DFT results

sodium bismuth titanium oxide NaBiTi₂O₆ (space group R3, No. 146)
functional: GGA-PBEsol
calculated direct band gap: 2.795 eV
observed: NaBiTi2O6 (alloy, R3c): band gap 3.26 eV (diffuse reflectance)